| compound | symmetry | system | measured | functional | remark | result |
|---|---|---|---|---|---|---|
| gamma-Si3N4 | Fd-3m | - | - | LDA | doubtful: it includes the strain energy of another functional's geometry | relative energy E_rel (reference: P63/m structure) 8.60 meV per atom |
| ordered Si0.375Ge0.625 | P-43m | - | - | CHGNet 0.3.0 (machine-learned potential) | without LO-TO splitting | highest-frequency Γ mode without LO–TO splitting 213 cm^-1 |
| ordered GaP0.75Sb0.25 | Amm2 | - | - | PBE | - | average volume per atom 23.0 Å³/atom |
| Y2Sc2AlInN6 | P2/m | - | - | r2SCAN | doubtful | reciprocal of the direction-averaged inverse hole effective mass 0.497 m₀ |
| potassium zinc phosphide K4ZnP2 | R-3m | (0001) plane strained biaxially by -0.5% | - | PBEsol | doubtful | mean clamped-ion dielectric constant 4.725; directionally averaged long-wavelength refractive index 2.174 |
| wurtzite InN | P63mc | - | - | LDA | - | minimum optical phonon frequency ω_min at the Γ point (imaginary modes negative) 85.19 cm^-1 |
| aluminum nitride | F-43m | +1.5% uniaxial deformation along [111] | AlN (F-43m): static permittivity = 8.07 (film, from the ellipsometric dielectric function) | PBE+D4 | - | static dielectric constant 8.5 |
| In2BAs3 | P3m1 | -0.5% uniaxial deformation along [0001] | - | MACE-MPA-0 (machine-learned potential) | - | average volume per atom 24.5 Å³/atom |
| magnesium cadmium zinc oxide MgCd2ZnO4 | P3m1 | - | - | PBE | - | average volume per atom 14.7 Å³/atom |
| gallium aluminum oxide GaAlO3 | R3 | - | - | PBE | - | average volume per atom 9.4 Å³/atom |
| YScO3 | P63/mmc | - | - | PBEsol | - | transverse sound velocity v_t of the polycrystalline aggregate 4.002 km/s; Debye temperature from elastic constants 562.3 K |
| AlInN2 | R-3m | +2.25% uniaxial strain along [0001], other dimensions held | Al0.5In0.5N (alloy, wurtzite, P63mc): optical gap = 2.56 eV (film, sputtered on sapphire, degenerate n-type 10^20-10^21 cm-3, Burstein-Moss shifted) | HSE06@PBE | - | calculated E_gap 2.95 eV |
| C5SnN8 | I-4 | at 6 GPa | - | PBE0@PBE | - | calculated E_g (direct) 3.031 eV |
| Ag2Cu2PI | P4mm | - | - | LDA | - | average volume per atom 19.2 Å³/atom |
| rutile NiF2 | P42/mnm | +1% biaxial strain in the (001) plane | unstrained NiF2 (tetragonal, P42/mnm): a = 4.651, c = 3.084 Å, density = 4.7 g/cm³ | PBEsol | doubtful | cell length a 4.612 Å; lattice parameter c 3.031 Å; density ρ 4.982 g/cm3; average nearest-neighbor distance 1.967 Å; smallest first-neighbour distance of nickel 1.967 Å; longest Ni bond length in the first coordination shell 1.993 Å |
| KN3 | P4/mmm | on the lattice of RbN3 | - | HSE06@PBE | - | calculated E_g (direct) 4.813 eV |